Relaxed structures from a DFT study of Re on Al's site in AlP (F-43m)

They can include metastable forms and reference structures, such as a clean host or a free molecule. Learned potentials proposed many of the starting structures, and made any amorphous part.

A periodic cell (Al63P64Re), relaxed in r2SCAN:
128
Lattice="-10.9567 0 10.9567 0 10.9567 10.9567 -10.9567 10.9567 0" pbc="T T T"
Al -2.74 2.737 0.01
Al -5.479 5.479 0.003
Al -8.219 8.215 0.01
Al -2.738 0.008 2.737
Al -5.479 2.738 2.739
Al -0.009 2.736 2.739
Al -8.217 5.476 2.741
Al -2.739 5.478 2.738
Al -10.948 8.215 2.738
Al -5.478 8.218 2.74
Al -8.219 10.95 2.738
P -4.108 4.109 4.108
P -6.848 6.849 4.109
P -9.587 9.587 4.11
P -12.327 12.325 4.113
Al -5.479 0.003 5.478
Al -8.218 2.739 5.478
Al -2.74 2.737 5.478
Al -10.954 5.479 5.477
Al -5.479 5.477 5.478
Al -0.003 5.479 5.479
Al -13.696 8.217 5.479
Al -8.218 8.218 5.478
Al -2.74 8.218 5.478
Al -10.956 10.955 5.479
Al -5.478 10.958 5.478
Al -8.219 13.695 5.477
P -6.849 4.109 6.848
P -9.587 6.85 6.848
P -4.11 6.848 6.847
P -12.327 9.587 6.847
P -6.848 9.588 6.847
P -15.065 12.327 6.848
P -9.587 12.327 6.847
P -12.327 15.064 6.847
Al -8.22 0.008 8.219
Al -10.948 2.737 8.217
Al -5.479 2.737 8.217
Al -13.695 5.478 8.218
Al -8.219 5.478 8.217
Al -2.74 5.475 8.216
Al -16.435 8.217 8.218
Al -10.957 8.218 8.217
Al -5.479 8.218 8.216
Al -0.01 8.216 8.22
Al -2.738 10.95 8.219
Al -13.696 10.955 8.217
Al -8.218 10.956 8.217
Al -10.957 13.694 8.217
Al -5.478 13.695 8.218
Al -8.218 16.434 8.218
P -9.588 4.112 9.587
P -12.327 6.849 9.587
P -6.85 6.849 9.585
P -15.066 9.587 9.587
P -9.588 9.588 9.587
P -4.112 9.588 9.585
P -17.8 12.325 9.586
P -12.327 12.326 9.586
P -6.848 12.327 9.586
P -15.066 15.064 9.585
P -9.587 15.065 9.586
P -12.328 17.798 9.586
Al -8.218 2.736 10.946
Al -2.737 8.216 10.946
Al -10.957 5.479 10.957
Al -5.478 5.479 10.953
Al -13.696 8.217 10.957
Al -8.218 8.217 10.956
Al -16.434 10.955 10.958
Al -10.957 10.956 10.957
Al -5.479 10.955 10.955
Re -0.001 10.953 10.955
Al -13.696 13.694 10.956
Al -8.218 13.694 10.956
Al -10.957 16.431 10.957
P -12.326 4.112 12.326
P -15.065 6.85 12.327
P -9.587 6.849 12.326
P -17.803 9.588 12.327
P -12.326 9.588 12.326
P -6.848 9.588 12.326
P -20.577 12.293 12.293
P -15.066 12.327 12.327
P -9.587 12.326 12.326
P -4.115 12.326 12.326
P -17.807 15.065 12.324
P -12.327 15.065 12.326
P -6.849 15.064 12.327
P -15.063 17.808 12.326
P -9.586 17.798 12.328
P -12.292 20.575 12.292
Al -8.218 5.478 13.695
Al -10.957 8.217 13.696
Al -5.48 8.217 13.695
Al -13.696 10.956 13.696
Al -8.218 10.955 13.696
Al -16.436 13.695 13.695
Al -10.957 13.694 13.696
Al -13.696 16.434 13.695
P -12.328 6.849 15.064
P -15.066 9.588 15.066
P -9.588 9.587 15.066
P -17.808 12.328 15.062
P -12.327 12.326 15.066
P -6.85 12.327 15.064
P -20.545 15.065 15.063
P -15.066 15.065 15.066
P -9.588 15.064 15.065
P -17.805 17.804 15.065
P -12.328 17.807 15.062
P -15.065 20.543 15.064
Al -8.218 8.217 16.434
Al -10.958 10.955 16.435
Al -13.695 13.695 16.436
Al -16.435 16.435 16.435
P -12.328 9.587 17.802
P -15.062 12.328 17.808
P -9.587 12.326 17.799
P -17.805 15.065 17.804
P -12.326 15.065 17.806
P -20.544 17.808 17.808
P -15.066 17.804 17.804
P -17.806 20.543 17.806
P -15.064 15.065 20.545
P -17.808 17.807 20.543
P -12.294 12.296 20.576
P -20.578 20.574 20.579

A periodic cell (Al63P64Re, charge -1, atomic moments summing to 0.5 μB), relaxed in r2SCAN:
128
Lattice="-10.9567 0 10.9567 0 10.9567 10.9567 -10.9567 10.9567 0" pbc="T T T"
Al -2.73 5.462 2.73
Al -10.959 8.251 2.725
Al -10.943 13.67 2.735
Al -8.209 10.953 2.752
P -4.107 4.106 4.107
P -6.847 6.847 4.11
P -9.58 9.586 4.121
P -12.329 12.327 4.115
Al -5.478 5.474 5.478
Al -8.22 8.216 5.483
Al -10.953 10.956 5.474
Al -13.692 13.693 5.479
P -6.849 4.106 6.848
P -4.109 6.847 6.847
P -12.325 9.588 6.848
P -6.845 9.587 6.847
P -15.066 12.327 6.849
P -9.588 12.33 6.848
P -12.325 15.069 6.849
P -9.588 6.84 6.852
Al -8.226 5.462 8.226
Al -10.958 8.213 8.217
Al -5.478 8.217 8.222
Al -13.697 10.953 8.217
Al -8.214 10.958 8.215
Al -2.754 10.954 8.198
Al -16.437 13.693 8.223
Al -10.953 13.702 8.219
Al -13.689 16.442 8.224
P -9.59 4.089 9.588
P -12.325 6.843 9.59
P -6.85 6.841 9.586
P -15.067 9.588 9.589
P -9.587 9.587 9.586
P -4.114 9.589 9.58
P -17.803 12.326 9.584
P -12.326 12.329 9.587
P -6.848 12.33 9.587
P -15.065 15.069 9.588
P -9.59 15.077 9.59
P -12.328 17.818 9.584
Re -10.973 0.07 10.942
Al -2.741 13.679 10.943
Al -10.957 5.457 10.956
Al -13.698 8.213 10.956
Al -8.217 8.213 10.956
Al -19.193 8.252 10.954
Al -2.718 8.253 10.963
Al -16.443 10.955 10.96
Al -10.957 10.956 10.956
Al -5.471 10.956 10.953
Al -19.183 13.669 10.971
Al -13.695 13.702 10.96
Al -8.218 13.702 10.954
Al -16.433 16.436 10.964
Al -10.956 16.458 10.958
P -12.324 4.089 12.324
P -15.063 6.841 12.326
P -9.59 6.842 12.322
P -17.798 9.588 12.335
P -12.327 9.587 12.326
P -6.847 9.587 12.322
P -20.54 12.263 12.335
P -15.067 12.33 12.325
P -9.587 12.328 12.325
P -4.111 12.326 12.327
P -17.807 15.063 12.326
P -12.324 15.077 12.323
P -6.848 15.069 12.325
P -15.06 17.815 12.32
P -9.585 17.818 12.33
P -12.264 20.6 12.28
Al -16.432 8.216 13.692
Al -10.956 8.212 13.695
Al -5.474 8.218 13.694
Al -13.7 10.958 13.697
Al -8.216 10.953 13.695
Al -16.437 13.698 13.701
Al -10.96 13.702 13.694
Al -5.476 13.692 13.69
Al -19.173 16.432 13.696
Al -13.694 16.448 13.694
Al -8.224 16.441 13.689
Al -13.676 21.904 13.679
P -12.326 6.841 15.062
P -15.067 9.587 15.067
P -9.59 9.587 15.064
P -17.795 12.331 15.075
P -12.327 12.33 15.063
P -6.848 12.326 15.063
P -20.543 15.065 15.063
P -15.064 15.076 15.061
P -9.589 15.069 15.065
P -17.806 17.809 15.063
P -12.323 17.815 15.06
P -15.063 20.548 15.061
Al -13.692 8.216 16.432
Al -8.219 8.218 16.439
Al -16.437 10.966 16.433
Al -10.96 10.956 16.438
Al -5.478 10.954 16.435
Al -19.169 13.698 16.434
Al -13.702 13.699 16.434
Al -8.222 13.693 16.435
Al -21.906 16.436 16.437
Al -16.436 16.439 16.434
Al -10.966 16.438 16.431
Al -13.695 19.176 16.43
P -12.333 9.588 17.794
P -15.08 12.332 17.79
P -9.586 12.327 17.797
P -17.809 15.076 17.807
P -12.33 15.07 17.801
P -20.549 17.815 17.81
P -15.067 17.81 17.804
P -17.809 20.548 17.807
Al -10.95 8.253 19.192
Al -16.436 13.699 19.167
Al -10.969 13.68 19.168
Al -19.176 16.448 19.176
Al -13.699 16.435 19.171
Al -16.441 19.175 19.175
Al -19.194 21.904 19.19
P -12.351 12.295 20.512
P -15.068 15.068 20.541
P -17.811 17.816 20.548
P -20.596 20.602 20.601
Al -16.439 16.438 21.904

A periodic cell (Al63P64Re, charge +1, atomic moments summing to 0.8 μB), relaxed in r2SCAN:
128
Lattice="-10.9567 0 10.9567 0 10.9567 10.9567 -10.9567 10.9567 0" pbc="T T T"
Al -2.754 2.753 0.031
Al -5.477 5.477 0.014
Al -8.197 8.197 0.03
Al -5.483 2.742 2.748
Al -8.212 5.473 2.746
Al -2.741 5.483 2.747
Al -5.473 8.214 2.746
Al -2.749 0.032 2.754
Al -0.029 2.748 2.753
Al -10.928 8.206 2.754
Al -8.209 10.932 2.751
P -4.108 4.11 4.11
P -6.848 6.85 4.11
P -9.589 9.592 4.118
P -12.322 12.324 4.121
Al -5.478 0.009 5.479
Al -8.213 2.743 5.472
Al -2.743 2.743 5.484
Al -10.948 5.477 5.477
Al -5.479 5.478 5.478
Al -0.008 5.478 5.48
Al -13.693 8.218 5.483
Al -8.213 8.214 5.484
Al -2.744 8.214 5.473
Al -10.954 10.956 5.497
Al -5.478 10.95 5.478
Al -8.219 13.694 5.482
P -6.849 4.109 6.847
P -4.109 6.85 6.846
P -9.59 6.852 6.849
P -6.851 9.59 6.849
P -15.062 12.325 6.85
P -12.327 9.586 6.851
P -9.584 12.33 6.852
P -12.326 15.063 6.851
Al -8.208 0.031 8.203
Al -10.928 2.748 8.203
Al -5.474 2.742 8.209
Al -13.695 5.481 8.223
Al -8.216 5.484 8.21
Al -2.744 5.473 8.21
Al -16.427 8.216 8.221
Al -10.955 8.22 8.222
Al -5.484 8.214 8.21
Al -0.029 8.208 8.204
Al -2.747 10.931 8.206
Al -13.693 10.957 8.221
Al -8.22 10.956 8.222
Al -10.957 13.693 8.222
Al -5.48 13.694 8.223
Al -8.216 16.428 8.222
P -9.591 4.119 9.586
P -12.328 6.851 9.587
P -6.853 6.852 9.584
P -15.063 9.586 9.587
P -9.588 9.589 9.588
P -4.119 9.591 9.584
P -17.794 12.323 9.586
P -12.326 12.326 9.587
P -6.85 12.329 9.587
P -15.064 15.062 9.583
P -9.585 15.064 9.587
P -12.324 17.795 9.586
Al -8.203 2.754 10.926
Al -5.48 5.477 10.942
Al -2.759 8.199 10.926
Al -10.957 5.493 10.957
Al -13.693 8.22 10.959
Al -8.221 8.22 10.955
Al -16.421 10.956 10.958
Al -10.957 10.957 10.957
Al -5.492 10.956 10.956
Al -13.694 13.693 10.953
Al -8.219 13.693 10.959
Al -10.956 16.42 10.957
Re -10.957 21.901 10.956
P -12.323 4.119 12.327
P -15.061 6.852 12.329
P -9.586 6.851 12.327
P -17.796 9.591 12.329
P -12.325 9.589 12.325
P -6.85 9.586 12.326
P -20.58 12.299 12.276
P -15.063 12.329 12.326
P -9.588 12.326 12.325
P -4.12 12.324 12.328
P -17.806 15.066 12.325
P -12.329 15.063 12.326
P -6.85 15.062 12.329
P -15.068 17.804 12.326
P -9.589 17.795 12.328
P -12.304 20.569 12.283
Al -8.218 5.482 13.691
Al -10.958 8.22 13.692
Al -5.485 8.216 13.691
Al -13.694 10.955 13.691
Al -8.22 10.957 13.692
Al -16.432 13.695 13.69
Al -10.956 13.693 13.691
Al -13.698 16.428 13.691
P -12.324 6.852 15.065
P -15.062 9.59 15.063
P -9.586 9.586 15.062
P -17.81 12.331 15.058
P -12.329 12.329 15.06
P -6.852 12.324 15.064
P -20.541 15.062 15.06
P -15.067 15.064 15.067
P -9.588 15.062 15.062
P -17.806 17.804 15.066
P -12.332 17.807 15.058
P -15.062 20.539 15.059
Al -8.221 8.218 16.431
Al -10.958 10.956 16.416
Al -13.694 13.693 16.432
Al -16.435 16.435 16.435
P -12.324 9.592 17.795
P -15.06 12.329 17.813
P -9.591 12.324 17.791
P -17.802 15.064 17.804
P -12.33 15.062 17.809
P -20.54 17.808 17.813
P -15.064 17.803 17.803
P -17.808 20.539 17.811
P -15.064 15.065 20.546
P -17.802 17.803 20.543
P -12.291 12.3 20.594
P -20.565 20.568 20.588

A periodic cell (Al26P27Re, charge +2, net moment 2 μB), relaxed in HSE06 with forces of up to 0.14 eV/Å left:
54
Lattice="-8.2175 0 8.2175 0 8.2175 8.2175 -8.2175 8.2175 0" pbc="T T T"
Al -2.756 2.761 0.059
Al -5.444 5.448 0.054
Al -5.476 2.748 2.742
Al -2.744 5.479 2.745
Al -2.768 0.066 2.769
Al -0.054 2.762 2.757
Al -8.17 5.45 2.773
Al -5.456 8.181 2.762
P -4.108 4.113 4.109
P -6.848 6.857 4.117
P -9.58 9.59 4.126
Al -5.449 0.067 5.449
Al -0.05 5.45 5.446
Al -2.741 2.747 5.476
Al -8.164 2.759 5.464
Al -10.944 5.485 5.49
Al -5.473 5.479 5.472
Al -8.214 8.216 5.495
Al -2.759 8.181 5.458
Al -5.487 10.946 5.489
P -6.853 4.132 6.849
P -9.586 6.853 6.848
P -4.119 6.859 6.846
P -6.85 9.59 6.849
P -12.307 9.588 6.855
P -9.581 12.319 6.852
Al -5.459 2.764 8.157
Al -2.773 5.449 8.162
Al -8.217 5.499 8.218
Al -10.938 8.215 8.222
Al -5.495 8.216 8.215
Al -8.216 10.942 8.218
Re -8.211 16.384 8.224
P -15.122 9.549 9.524
P -9.584 4.132 9.585
P -12.317 6.859 9.588
P -6.848 6.854 9.587
P -9.585 9.591 9.586
P -4.127 9.589 9.581
P -12.331 12.321 9.595
P -6.853 12.321 9.584
P -9.574 15.097 9.565
Al -5.489 5.486 10.946
Al -8.22 8.216 10.94
Al -10.946 10.946 10.949
P -9.587 6.858 12.317
P -12.325 9.604 12.328
P -6.855 9.59 12.309
P -15.058 12.322 12.322
P -9.594 12.32 12.333
P -12.326 15.061 12.327
P -9.523 9.538 15.137
P -12.319 12.321 15.058
P -15.081 15.096 15.084

A periodic cell (Al26P27Re, charge -1, net moment 1 μB), relaxed in HSE06:
54
Lattice="-8.2175 0 8.2175 0 8.2175 8.2175 -8.2175 8.2175 0" pbc="T T T"
Al -8.218 5.493 2.731
Al -2.721 5.455 2.738
Al -8.187 10.921 2.747
Al -5.461 8.201 2.76
P -4.1 4.098 4.117
P -6.835 6.833 4.126
P -9.58 9.577 4.119
Al -10.952 5.467 5.484
Al -5.477 5.455 5.499
Al -8.206 8.204 5.485
Al -2.742 8.201 5.471
Al -10.946 10.943 5.491
P -6.843 4.076 6.859
P -9.577 6.837 6.86
P -4.103 6.835 6.854
P -12.319 9.576 6.855
P -6.84 9.584 6.858
P -9.581 12.326 6.852
Re -8.224 0.072 8.213
Al -8.209 5.449 8.226
Al -13.709 5.495 8.218
Al -10.952 8.204 8.23
Al -5.466 8.204 8.223
Al -13.692 10.919 8.248
Al -2.735 10.93 8.204
Al -8.208 10.962 8.227
Al -10.923 13.713 8.238
P -9.501 15.108 9.534
P -9.575 4.076 9.592
P -12.313 6.835 9.6
P -6.841 6.835 9.592
P -15.048 9.51 9.611
P -9.577 9.584 9.594
P -4.099 9.576 9.596
P -12.315 12.325 9.59
P -6.836 12.326 9.601
Al -10.921 16.406 10.942
Al -8.211 8.204 10.967
Al -5.471 10.941 10.962
Al -10.952 10.951 10.97
Al -13.684 13.683 10.967
P -9.581 6.833 12.328
P -12.319 9.585 12.333
P -6.839 9.576 12.332
P -15.06 12.325 12.337
P -9.58 12.329 12.329
P -12.319 15.07 12.334
Al -8.23 10.931 13.696
Al -13.683 10.951 13.701
Al -16.414 13.712 13.725
Al -13.713 16.407 13.729
P -9.608 9.544 15.037
P -12.325 12.329 15.076
P -15.125 15.109 15.147

A periodic cell (Al26P27Re, charge +4), relaxed in HSE06 with forces of up to 0.17 eV/Å left:
54
Lattice="-8.2175 0 8.2175 0 8.2175 8.2175 -8.2175 8.2175 0" pbc="T T T"
Al -2.819 2.826 0.103
Al -5.424 5.429 0.088
Al -5.471 2.755 2.748
Al -2.797 0.087 2.8
Al -0.095 2.816 2.811
Al -8.133 5.429 2.794
Al -2.752 5.469 2.755
Al -5.411 8.123 2.806
P -4.106 4.103 4.111
P -6.852 6.853 4.133
P -9.569 9.569 4.135
Al -5.417 0.088 5.418
Al -8.117 2.825 5.401
Al -0.085 5.426 5.422
Al -2.817 8.117 5.402
Al -2.744 2.752 5.473
Al -10.938 5.5 5.497
Al -5.465 5.468 5.463
Al -8.206 8.209 5.517
Al -5.499 10.944 5.498
P -9.586 6.854 6.849
P -6.848 9.591 6.848
P -6.859 4.138 6.862
P -4.135 6.854 6.856
P -12.3 9.568 6.866
P -9.571 12.305 6.863
Al -5.407 2.816 8.12
Al -2.794 5.426 8.131
Al -8.217 5.521 8.217
Al -10.917 8.209 8.229
Al -5.517 8.212 8.209
Al -8.214 10.919 8.22
Re -8.209 16.393 8.223
P -15.162 9.512 9.483
P -9.548 15.128 9.538
P -9.574 4.139 9.576
P -12.301 6.853 9.583
P -6.849 6.855 9.585
P -9.586 9.591 9.587
P -4.133 9.57 9.573
P -12.325 12.333 9.608
P -6.859 12.306 9.578
Al -5.496 5.498 10.938
Al -8.225 8.212 10.918
Al -10.938 10.945 10.935
P -9.58 6.856 12.302
P -12.328 9.63 12.325
P -6.863 9.57 12.303
P -15.043 12.333 12.328
P -9.614 12.333 12.323
P -12.326 15.049 12.326
P -12.33 12.335 15.04
P -15.109 15.128 15.108
P -9.474 9.492 15.187

A periodic cell (Al26P27Re, charge -2), relaxed in HSE06:
54
Lattice="-8.2175 0 8.2175 0 8.2175 8.2175 -8.2175 8.2175 0" pbc="T T T"
Al -5.465 2.731 2.745
Al -8.223 5.525 2.726
Al -5.478 8.227 2.753
P -4.096 4.112 4.121
P -6.829 6.847 4.13
P -9.576 9.594 4.115
Al -10.952 5.483 5.487
Al -5.475 5.469 5.509
Al -8.2 8.223 5.483
Al -2.739 8.197 5.466
Al -10.942 10.952 5.498
P -6.838 4.084 6.864
P -4.096 6.843 6.86
P -9.574 6.857 6.866
P -12.331 9.593 6.859
P -6.835 9.607 6.86
P -9.58 12.349 6.85
Re -8.284 0.154 8.154
Al -13.73 5.531 8.211
Al -8.206 5.459 8.228
Al -10.96 8.224 8.235
Al -5.457 8.222 8.222
Al -8.205 10.99 8.229
Al -13.713 10.918 8.282
Al -10.894 13.751 8.261
P -9.447 15.139 9.515
P -9.571 4.084 9.597
P -12.32 6.851 9.605
P -6.838 6.854 9.591
P -15.068 9.478 9.598
P -9.578 9.607 9.597
P -4.083 9.589 9.597
P -12.312 12.345 9.585
P -6.829 12.345 9.611
Al -16.374 10.919 10.95
Al -10.893 16.395 10.927
Al -10.936 5.47 10.95
Al -8.211 8.222 10.969
Al -10.955 10.975 10.981
Al -13.678 13.695 10.969
P -9.575 6.84 12.324
P -12.32 9.593 12.332
P -6.835 9.591 12.338
P -15.06 12.345 12.333
P -9.577 12.358 12.334
P -12.319 15.092 12.336
Al -13.672 10.975 13.696
Al -8.231 10.952 13.693
Al -16.392 13.746 13.741
Al -13.737 16.397 13.752
P -9.663 9.595 14.972
P -12.327 12.36 15.082
P -15.159 15.141 15.187
Al -10.952 10.954 16.412

A periodic cell (Al26P27Re, charge -4, net moment 2 μB), relaxed in HSE06 with forces of up to 0.10 eV/Å left:
54
Lattice="-8.2175 0 8.2175 0 8.2175 8.2175 -8.2175 8.2175 0" pbc="T T T"
P -4.105 4.111 4.11
P -6.844 6.841 4.102
P -9.586 9.588 4.105
Al -5.495 5.476 5.503
Al -8.207 8.212 5.468
Al -10.947 10.945 5.493
P -12.344 9.585 6.845
P -6.84 9.604 6.843
P -9.588 12.347 6.843
P -6.845 4.089 6.853
P -4.094 6.835 6.853
P -9.589 6.85 6.852
Re -8.245 0.119 8.193
Al -8.216 5.459 8.22
Al -10.974 8.216 8.227
Al -5.459 8.218 8.21
Al -8.214 10.984 8.221
Al -13.744 10.899 8.275
Al -10.898 13.738 8.268
P -9.478 15.116 9.51
P -9.585 4.087 9.589
P -12.341 6.84 9.586
P -6.844 6.852 9.581
P -15.068 9.514 9.601
P -9.592 9.602 9.595
P -4.09 9.584 9.595
P -12.339 12.34 9.571
P -6.843 12.349 9.596
Al -10.937 5.478 10.935
Al -13.717 8.241 10.94
Al -16.383 10.904 10.921
Al -5.484 10.945 10.947
Al -8.256 13.735 10.922
Al -10.887 16.379 10.905
Al -8.222 8.211 10.968
Al -10.974 10.975 10.974
Al -13.688 13.688 10.966
P -9.586 6.838 12.334
P -12.325 9.581 12.325
P -6.845 9.586 12.33
P -15.072 12.336 12.316
P -9.58 12.337 12.335
P -12.328 15.095 12.325
Al -10.937 8.229 13.713
Al -8.253 10.914 13.727
Al -13.674 10.973 13.681
Al -16.386 13.737 13.739
Al -10.965 13.686 13.687
Al -13.763 16.378 13.753
P -9.616 9.561 15.018
P -12.317 12.339 15.08
P -15.163 15.118 15.159
Al -10.915 10.908 16.392
Al -13.747 13.737 16.391

A periodic cell (Al26P27Re, charge -3, net moment 1 μB), relaxed in HSE06 with forces of up to 0.12 eV/Å left:
54
Lattice="-8.2175 0 8.2175 0 8.2175 8.2175 -8.2175 8.2175 0" pbc="T T T"
Al -8.229 5.516 2.72
Al -10.878 8.181 2.703
P -4.1 4.107 4.118
P -6.837 6.849 4.124
P -9.577 9.604 4.115
Al -5.469 5.485 5.507
Al -8.204 8.228 5.481
Al -10.945 10.947 5.506
P -9.574 12.344 6.85
P -6.832 4.097 6.854
P -4.082 6.85 6.864
P -9.58 6.852 6.857
P -12.348 9.59 6.861
P -6.823 9.611 6.85
Re -8.3 0.142 8.182
Al -10.9 2.722 8.2
Al -8.205 5.463 8.227
Al -10.965 8.221 8.23
Al -5.448 8.228 8.227
Al -8.204 10.981 8.23
Al -13.737 10.914 8.294
Al -10.875 13.748 8.266
P -9.451 15.129 9.533
P -9.573 4.11 9.608
P -6.825 6.849 9.59
P -12.337 6.851 9.59
P -15.094 9.495 9.602
P -9.59 9.609 9.602
P -4.071 9.597 9.599
P -12.313 12.342 9.571
P -6.829 12.346 9.602
Al -10.943 5.487 10.948
Al -16.378 10.918 10.928
Al -13.715 8.24 10.954
Al -8.205 8.223 10.963
Al -5.473 10.941 10.955
Al -10.964 10.98 10.99
Al -13.665 13.689 10.973
P -9.561 6.838 12.321
P -12.323 9.585 12.336
P -6.836 9.588 12.343
P -15.063 12.347 12.318
P -9.572 12.352 12.339
P -12.318 15.107 12.338
Al -10.922 8.209 13.689
Al -8.24 10.942 13.708
Al -13.665 10.991 13.686
Al -16.38 13.739 13.741
Al -10.963 13.689 13.7
Al -13.76 16.375 13.765
P -9.641 9.597 14.991
P -12.312 12.348 15.098
P -15.188 15.124 15.187
Al -13.746 13.746 16.403

A periodic cell (Al26P27Re, charge +3, net moment 1 μB), relaxed in HSE06:
54
Lattice="-8.2175 0 8.2175 0 8.2175 8.2175 -8.2175 8.2175 0" pbc="T T T"
Al -2.768 2.789 0.085
Al -5.426 5.427 0.074
Al -5.477 2.754 2.749
Al -2.78 0.075 2.791
Al -0.074 2.795 2.8
Al -8.152 5.442 2.781
Al -2.747 5.475 2.751
Al -5.44 8.153 2.793
P -4.107 4.109 4.11
P -6.857 6.855 4.129
P -9.571 9.578 4.136
Al -5.439 0.075 5.429
Al -8.139 2.802 5.411
Al -0.066 5.439 5.433
Al -2.777 8.15 5.421
Al -2.737 2.751 5.47
Al -10.945 5.495 5.5
Al -5.47 5.474 5.465
Al -8.21 8.213 5.515
Al -5.484 10.941 5.503
P -6.863 4.137 6.848
P -4.122 6.857 6.845
P -9.589 6.856 6.854
P -12.31 9.582 6.854
P -6.845 9.588 6.855
P -9.573 12.312 6.856
Al -5.449 2.787 8.137
Al -2.789 5.429 8.143
Al -8.217 5.511 8.218
Al -10.938 8.214 8.223
Al -5.495 8.216 8.214
Al -8.216 10.929 8.219
Re -8.211 16.393 8.225
P -15.121 9.528 9.496
P -9.597 15.115 9.526
P -9.571 4.138 9.589
P -12.312 6.857 9.591
P -6.845 6.856 9.581
P -9.589 9.588 9.58
P -4.124 9.583 9.584
P -12.337 12.323 9.595
P -6.859 12.313 9.582
Al -5.491 5.494 10.937
Al -8.223 8.214 10.92
Al -10.95 10.942 10.931
P -9.577 6.856 12.305
P -12.325 9.617 12.326
P -6.863 9.579 12.299
P -15.035 12.329 12.332
P -9.62 12.331 12.319
P -12.327 15.052 12.327
P -12.314 12.321 15.057
P -15.064 15.111 15.126
P -9.525 9.511 15.175

A periodic cell (Al26P27Re, net moment 2 μB), relaxed in HSE06 with forces of up to 0.11 eV/Å left:
54
Lattice="-8.2175 0 8.2175 0 8.2175 8.2175 -8.2175 8.2175 0" pbc="T T T"
Al -5.48 5.485 0.018
Al -2.726 5.444 2.74
Al -8.203 5.491 2.741
Al -10.928 8.211 2.733
Al -5.436 8.175 2.786
Al -8.206 10.933 2.751
P -4.1 4.086 4.119
P -6.838 6.833 4.138
P -9.574 9.579 4.121
Al -2.762 8.178 5.45
Al -5.476 5.445 5.496
Al -10.951 5.471 5.485
Al -13.707 8.211 5.501
Al -8.208 8.206 5.496
Al -10.937 10.947 5.494
Al -5.467 10.95 5.486
Al -8.217 13.709 5.496
P -6.846 4.074 6.861
P -9.578 6.833 6.86
P -4.114 6.834 6.852
P -12.316 9.581 6.854
P -6.836 9.583 6.856
P -9.571 12.329 6.858
Re -8.213 0.097 8.218
Al -8.208 5.453 8.225
Al -10.945 8.208 8.225
Al -5.473 8.204 8.227
Al -13.685 10.929 8.234
Al -8.208 10.949 8.226
Al -2.742 10.934 8.218
Al -10.934 13.706 8.217
P -9.512 15.112 9.53
P -9.575 4.076 9.587
P -12.302 6.834 9.598
P -6.842 6.832 9.593
P -15.02 9.5 9.639
P -9.58 9.583 9.596
P -4.105 9.579 9.598
P -12.313 12.327 9.59
P -6.848 12.329 9.594
Al -8.209 8.205 10.959
Al -10.951 10.948 10.966
Al -5.479 10.949 10.958
Al -13.685 13.686 10.965
P -9.582 6.832 12.315
P -12.318 9.586 12.335
P -6.842 9.58 12.329
P -15.06 12.327 12.338
P -9.58 12.329 12.329
P -12.319 15.073 12.333
Al -8.216 10.936 13.693
P -9.627 9.525 15.023
P -12.323 12.33 15.075
P -15.116 15.108 15.146

A periodic cell (Al26P27Re), relaxed in HSE06:
54
Lattice="-8.2175 0 8.2175 0 8.2175 8.2175 -8.2175 8.2175 0" pbc="T T T"
Al -2.732 2.727 0.016
Al -5.469 5.464 0.023
Re -8.209 8.2 0.009
Al -8.196 5.464 2.749
Al -2.726 5.467 2.743
Al -10.949 8.218 2.747
Al -8.217 10.944 2.748
Al -5.467 2.728 2.752
Al -5.466 8.204 2.751
P -4.101 4.11 4.116
P -6.837 6.841 4.12
P -9.579 9.58 4.12
Al -8.203 2.728 5.485
Al -10.945 5.467 5.49
Al -5.475 5.467 5.491
Al -13.687 8.218 5.487
Al -8.208 8.207 5.485
Al -2.735 8.206 5.483
Al -10.952 10.947 5.482
Al -5.471 10.945 5.488
Al -8.223 13.683 5.487
P -6.845 4.102 6.859
P -9.579 6.844 6.856
P -4.104 6.843 6.851
P -12.314 9.58 6.855
P -6.84 9.579 6.855
P -9.582 12.309 6.852
Al -8.209 5.471 8.226
Al -10.949 8.207 8.227
Al -5.469 8.207 8.224
Al -13.687 10.944 8.216
Al -8.209 10.944 8.226
Al -10.948 13.683 8.21
P -9.576 4.102 9.591
P -12.314 6.842 9.599
P -6.841 6.844 9.595
P -15.087 9.545 9.566
P -9.579 9.579 9.595
P -4.105 9.581 9.595
P -12.315 12.319 9.595
P -6.838 12.309 9.598
P -9.546 15.082 9.563
Al -8.211 8.207 10.966
Al -10.947 10.945 10.964
Al -13.691 13.685 10.961
P -9.583 6.842 12.332
P -12.319 9.588 12.334
P -6.841 9.581 12.331
P -15.057 12.319 12.337
P -9.581 12.32 12.331
P -12.318 15.053 12.334
P -9.55 9.548 15.102
P -12.322 12.319 15.072
P -15.089 15.083 15.108

A periodic cell (Al26P27Re, charge +1, net moment 3 μB), relaxed in HSE06:
54
Lattice="-8.2175 0 8.2175 0 8.2175 8.2175 -8.2175 8.2175 0" pbc="T T T"
Al -5.464 5.491 0.029
Al -2.754 0.056 2.747
Al -0.014 2.738 2.744
Al -2.736 5.463 2.736
Al -8.189 5.488 2.756
Al -5.432 8.177 2.787
P -4.109 4.103 4.107
P -6.847 6.855 4.131
P -9.58 9.596 4.118
Al -2.787 8.184 5.428
Al -5.47 0.055 5.463
Al -2.733 2.749 5.483
Al -10.955 5.487 5.483
Al -5.482 5.461 5.479
Al -0.032 5.493 5.461
Al -8.218 8.221 5.494
Al -5.485 10.962 5.481
P -6.857 4.099 6.847
P -4.134 6.857 6.84
P -6.851 9.602 6.848
P -9.585 6.847 6.85
P -12.317 9.597 6.854
P -9.584 12.345 6.851
Re -8.226 0.05 8.212
Al -5.477 2.737 8.202
Al -8.22 5.472 8.215
Al -2.755 5.495 8.182
Al -10.943 8.22 8.216
Al -5.496 8.222 8.214
Al -8.218 10.965 8.216
Al -2.75 10.957 8.222
P -9.587 4.098 9.58
P -6.855 6.848 9.578
P -12.305 6.854 9.59
P -15.039 9.503 9.617
P -9.589 9.602 9.581
P -4.124 9.6 9.575
P -12.328 12.337 9.582
P -6.853 12.345 9.581
P -9.552 15.114 9.561
Al -5.488 5.486 10.946
Al -8.222 8.222 10.935
Al -10.954 10.962 10.95
Al -5.487 10.968 10.951
P -9.592 6.858 12.302
P -12.33 9.613 12.323
P -6.861 9.597 12.31
P -15.068 12.338 12.324
P -9.594 12.341 12.322
P -12.33 15.076 12.322
Al -8.214 10.96 13.679
P -9.623 9.526 15.022
P -12.331 12.338 15.063
P -15.096 15.116 15.098
